DFT results

| crystal | space group | case | expt. | functional | remark | result |
|---|---|---|---|---|---|---|
| HfZrS4 | - | sheet, +3.6% uniaxial strain along a shortest lattice vector, other dimensions held | - | HSE06@PBE | - | calculated band gap 2.30 eV |
| Nb2V2CN3 | Cmmm | - | - | PET-MAD-S 1.6 (machine-learned potential) | - | energy of formation -1.03 eV/atom |
| ordered Zr0.125Ti0.875N | C2/m, No. 12 | - | - | PET-OMat-S (machine-learned potential) | - | volume 10.0 Å³/atom |
| BiIn3O6 | R3, No. 146 | (0001) in-plane biaxial strain of -1% | - | GGA-PBEsol | - | volume 13.4 Å³/atom |
| Bi3SbTe6 | - | ultrathin sheet, both in-plane lattice constants changed by +1.6% | - | MS2 | - | electron affinity 4.61 eV |
| RbCs4F3Br2 | P4/mmm | - | - | GGA-PBEsol | - | hole mass (harmonic mean over directions) 1.240 m_e |
| HfWVC3 | P-3m1, No. 164 | P-3m1 configuration, 33% heteroatomic pairs | - | RPBE | doubtful: it includes the strain energy of another functional's geometry | energy relative to the P3m1 order 4.847 meV/atom |
| Ti3Mo3Al2C4 | P3m1 | +1% biaxial strain in the (10-10) plane | - | PET-OMat-S (machine-learned potential) | - | energy relative to the unstrained cell 2.976 meV/atom; mean in-plane stress, positive in tension 3.671 GPa |
| Na4Ti3V2O12 | P-3, No. 147 | - | - | PBE+U | - | largest spin moment on one atom 1.050 μB |
| ordered Ge0.5Si0.5O2 | F-43m, No. 216 | - | - | PBE+U | - | mean electron mass 0.48 m_e |
| SnSi2CGe2 | Cm, No. 8 | (001) in-plane biaxial strain of +1.2% | - | GGA-PBE | - | volume 19.6 Å³/atom |
| Cs2GeSe3 | C2/m, No. 12 | - | - | r2SCAN meta-GGA | - | energy of formation -1.07 eV/atom |
| ordered Ge0.1Si0.9 | Cm, No. 8 | - | - | PET-OMat-S (machine-learned potential) | - | lowest optical phonon at the zone centre (negative if imaginary) 106.4 cm⁻¹ |
| fluorite-type nickel disilicide | - | +1% [111] uniaxial strain | - | GFN1-xTB (tight binding) | without LO-TO splitting | top optical phonon 193 cm-1 |
| hexagonal-diamond germanium | - | - | Ge (Fd-3m): shear modulus = 54.5 GPa (isotropic aggregate from single-crystal elastic data), Young's modulus = 128 GPa | PET-MAD-S 1.6 (machine-learned potential) | - | shear modulus (Hill average) 38.03 GPa; Young's modulus (Hill average) 94.08 GPa; elastic constant C11 114.7 GPa; elastic constant C12 38.56 GPa; elastic constant C13 22.81 GPa; elastic constant C33 139.2 GPa |
| WRuO4 | Cmmm, No. 65 | (010) in-plane biaxial strain of +2% | - | rev-vdW-DF2 | - | density of states within about 0.2 eV of the Fermi level 0.495 states/eV per atom |
| Mg4HfZrO8 | C2/m, No. 12 | - | - | MACE-MPA-0 (machine-learned potential) | - | lowest optical phonon at the zone centre (negative if imaginary) 77.64 cm⁻¹ |
| Ge2InGa3S8 | C222, No. 21 | - | - | RPBE | - | density of states within about 0.4 eV of the Fermi level 0.213 states/eV per atom |
| InSbSeTe2 | - | sheet, +1% biaxial strain in its plane | - | GGA-PBE | doubtful | electron affinity 4.86 eV |
| Mg2CdCaSe4 | Cm, No. 8 | - | - | r2SCAN meta-GGA | doubtful | hole mass (harmonic mean over directions) 1.549 m_e |
| boron nitride | P-6m2, No. 187 | - | - | DFT-LDA | - | lowest optical phonon at the zone centre (negative if imaginary) 54.99 cm⁻¹ |
| SrHfTa2O8 | Cm, No. 8 | (001) in-plane biaxial strain of +1.5% | - | GGA-PBEsol | - | calculated band gap 3.17 eV |
| niobium-tin | Pm-3m, No. 221 | - | Nb3Sn (Pm-3n): volume = 18.49 Å³/atom (diffraction) | PET-OMat-S (machine-learned potential) | - | volume 19.0 Å³/atom |
| Cs4GaPCl12 | R-3m, No. 166 | - | - | GGA-PBEsol | - | calculated band gap 0.72 eV |